Simulation summary

crystal	symmetry	system	theory	remark	result	measured
Y₁₂AlSn₃	P4/mmm	-	HSE06	doubtful: it includes the strain energy of another functional's geometry	formation energy -0.38 eV per atom	-
Ti₃Co₁₃	P6̄m2	at 8 GPa	PBEsol	-	V/N 10.6 Å^3/atom	-
Co₂AlSn₂	P3̄m1	+2% biaxial strain in the (10-10) plane, other dimensions held	MGGAC	-	density of states within about 0.2 eV of the Fermi energy 0.347 states/eV per atom	-
molybdic oxide	Cmcm	-2% uniaxial strain along [100]	r²SCAN+rVV10	-	V/N 12.1 Å^3/atom	unstrained MoO3 (Pnma): volume = 12.69 Å³/atom (diffraction)
CuBiO₂	P6₃/mmc	-	r²SCAN	-	reciprocal of the direction-averaged inverse hole effective mass 1.497 m₀; median of the energy distribution of optical transitions 5.158 eV	-
FrAgSnCl2F4	C2	-	PET-MAD-S 1.6 (machine-learned potential)	-	V/N 25.3 Å^3/atom	-
Co₇Ga	I4/mmm	-	PBEsol	without LO-TO splitting	top zone-centre optical mode 281 cm^-1	-
Sr3Hg2P4	C2/m	+3% biaxial strain in the (010) plane	PBEsol	-	V/N 25.0 Å^3/atom	-
Ta₂MnPd₉	P4/mmm	-	PBEsol+DMFT	-	calculated E_gap 0.00 eV	-
TiMo₃	R3̄m	+3% biaxial strain in the (11-20) plane	PBEsol	-	density of states within about 0.2 eV of the Fermi energy 0.813 states/eV per atom; Fermi-surface average of vF 5.226 10⁵ m/s; strain energy Es 26.59 meV per atom; mean in-plane normal stress in the tension-positive convention 9.064 GPa	-
Cd₄HgTe₂Se₃	Cm	+3% biaxial strain in the (100) plane	r²SCAN	-	length of lattice vector a 7.525 Å; lattice parameter b 4.604 Å; c-axis length 18.96 Å; density ρ 5.828 g cm⁻³; mean NN distance 2.721 Å; minimum first-shell distance around Hg 2.714 Å	-
Be4HgTe5	I-4m2	-	GFN1-xTB (tight binding)	-	G_VRH 46.36 GPa; E_VRH 116.3 GPa; elastic modulus C11 151.2 GPa; elastic modulus C12 27.57 GPa; elastic modulus C13 56.80 GPa; elastic modulus C33 124.8 GPa	-